| Crystal | Space group | Case | measured | Method | Remark | Result |
|---|---|---|---|---|---|---|
| TiS | No. 109 | - | TiS (R-3m): volume = 14.86 Å³/atom (diffraction) | DFT (r2SCAN) | - | average volume per atom 14.8 Å³ per atom |
| Co₄P₆N₁₂S | No. 217 | - | - | hybrid DFT (HSE06) | not the ground state | highest spin magnetic moment among all atomic sites 2.662 Bohr magnetons |
| CaIn₂CdCl₆ | No. 146 | - | - | HLE16 | - | calculated minimum direct band gap 3.834 eV |
| LaIrCu | No. 74 | - | - | DFT (PBEsol) | - | minimum optical phonon frequency ω_min at the Γ point (imaginary modes negative) 80.89 cm^-1 |
| InNi4 | Immm | spins ferromagnetic | - | DFT (PBEsol) | - | net magnetic moment μ 0.23 Bohr magnetons per atom |
| Hg₃AsCl₃ | No. 6 | - | - | DFT (PBEsol) | without LO-TO splitting | highest optical phonon frequency at Γ 265 cm^-1 |
| AuCuS | No. 63 | - | - | DFT (r2SCAN) | - | isotropic shear modulus μ (Hill approximation) 20.53 GPa; VRH Young's modulus 55.74 GPa; isotropic Poisson ratio (VRH) 0.357; polycrystalline longitudinal sound velocity 3.254 km s⁻¹; polycrystalline transverse sound velocity 1.534 km s⁻¹; Θ_D (elastic) 194.1 K |
| MnFe₂B₄ | No. 71 | - | - | MACE-MPA-0 (machine-learned potential) | - | isotropic shear modulus μ (Hill approximation) 194.4 GPa; VRH Young's modulus 463.5 GPa; isotropic Poisson ratio (VRH) 0.192; polycrystalline longitudinal sound velocity 8.676 km s⁻¹; polycrystalline transverse sound velocity 5.355 km s⁻¹; Θ_D (elastic) 904.8 K |
| CO₂ | No. 136 | pressurized to 4 GPa | CO2 (Pa-3) at ambient pressure: volume = 14.82 Å³/atom (150 K, diffraction) | DFT (LDA) | - | average volume per atom 10.4 Å³ per atom |
| Au₂SbSe | No. 166 | - | - | DFT (r2SCAN) | - | formation enthalpy -0.02 eV atom⁻¹ |
| Hf2VGe2 | P4/mbm | - | - | PET-OMat-S (machine-learned potential) | - | isotropic shear modulus μ (Hill approximation) 85.98 GPa; VRH Young's modulus 215.4 GPa; elastic stiffness c11 236.9 GPa; elastic stiffness c12 125.5 GPa; elastic stiffness c13 87.68 GPa; elastic stiffness c33 235.6 GPa |
| Mg₂NiAg | No. 225 | - | - | EAM (force field) | - | average volume per atom 18.3 Å³ per atom |
| Sr2TiBiSe6 | R-3 | - | - | N12-SX | - | density of states N(E) averaged over approximately E_F ± 0.2 eV 0.491 states/eV per atom |
| Ba₂SrY₃Ag₃In₃ | No. 44 | - | - | BLYP | doubtful: it includes the strain energy of another functional's geometry | formation enthalpy -0.33 eV atom⁻¹ |
| PbPtO₄ | No. 10 | with the lattice vectors of SnPtO₄ | - | DFT (PBEsol) | - | mean nearest-neighbor separation 2.000 Å; mean bond length between the Pb site and its 6 nearest neighbours 2.149 Å |
| Ti₂RuNiP₂ | No. 122 | - | - | MACE-MPA-0 (machine-learned potential) | - | elastic stiffness c44 40.01 GPa; isotropic Poisson ratio (VRH) 0.403; polycrystalline longitudinal sound velocity 6.176 km s⁻¹; polycrystalline transverse sound velocity 2.495 km s⁻¹; Θ_D (elastic) 341.9 K |
| UCo₆Ge₆ | No. 191 | +0.8% uniaxial deformation along [112̄0] | - | DFT (PBEsol) | - | lattice parameter along the a axis 5.026 Å; cell parameter along the c axis 7.796 Å; volumetric mass density 9.954 g/cc; mean nearest-neighbor separation 2.442 Å; shortest Co–neighbor distance in the first coordination shell 2.420 Å; maximum first-shell Co–neighbour separation r_max 2.639 Å |
| PbSnS₂ | No. 38 | with the lattice vectors of PbSnSe₂ | - | DFT (LDA) | - | calculated minimum direct band gap 0.894 eV |
| Sc₂RhCu | No. 225 | - | - | hybrid DFT (HSE06) | - | average volume per atom 16.9 Å³ per atom |
| AgCu₈ | No. 162 | +1% uniaxial deformation along [11̄00] | - | DFT (PBEsol) | - | average volume per atom 12.0 Å³ per atom |
| CdInBiTe | R3m | - | - | SevenNet-0+D3(BJ) (machine-learned potential) | - | average volume per atom 36.7 Å³ per atom |
| BaSrAg₂O₈ | No. 1 | - | - | LAK | doubtful: it includes the strain energy of another functional's geometry | formation enthalpy -1.12 eV atom⁻¹ |
| CH₄N₂S | No. 113 | - | - | HSE12s | - | calculated minimum direct band gap 5.242 eV |
| Mn₅W₄ | No. 164 | - | - | MS-PBEl | doubtful: it includes the strain energy of another functional's geometry | formation enthalpy 0.14 eV atom⁻¹ |
| NdNi4Sn | Cmmm | - | - | MS-PBEl | - | density of states N(E) averaged over approximately E_F ± 0.2 eV 0.757 states/eV per atom; spin polarisation in the vicinity of the Fermi level 7.16 %; highest spin magnetic moment among all atomic sites 2.763 Bohr magnetons |
| Zr₃NbSi₂ | No. 63 | - | - | PET-OMAD-S (machine-learned potential) | - | minimum optical phonon frequency ω_min at the Γ point (imaginary modes negative) 96.18 cm^-1 |
| KCO₂H | No. 63 | (100)-plane biaxial strain: +2% | - | hybrid DFT (HSE06) | - | maximum first-shell K–neighbour separation r_max 3.609 Å; out-of-plane strain ε_⊥ for the (100) orientation -1.087 % |
| Hf5IrIn4 | P4/mmm | - | - | MS0 | - | density of states N(E) averaged over approximately E_F ± 0.2 eV 0.672 states/eV per atom |
| p-chloranil (C₆Cl₄O₂) | - | pressurized to 3 GPa | - | HSE06+D3(BJ) | - | calculated bandgap energy 2.13 eV |
| Cs₆O₂ClBr | No. 65 | with the lattice vectors of Rb₆O₂ClBr | - | DFT (PBEsol) | - | isotropic shear modulus μ (Hill approximation) 6.59 GPa; VRH Young's modulus 18.52 GPa; isotropic Poisson ratio (VRH) 0.406; polycrystalline longitudinal sound velocity 2.880 km s⁻¹; polycrystalline transverse sound velocity 1.146 km s⁻¹ |
| Mg₂Pt₉Ru | No. 123 | - | - | hybrid DFT (HSE06) | - | density of states N(E) averaged over approximately E_F ± 0.4 eV 0.621 states/eV per atom; isotropic shear modulus μ (Hill approximation) 91.57 GPa; VRH Young's modulus 242.7 GPa; elastic stiffness c11 331.3 GPa; elastic stiffness c12 185.7 GPa; elastic stiffness c13 181.2 GPa |
| Zr₂Pd₇ | No. 12 | - | - | MACE-MPA-0 (machine-learned potential) | - | formation enthalpy -0.57 eV atom⁻¹ |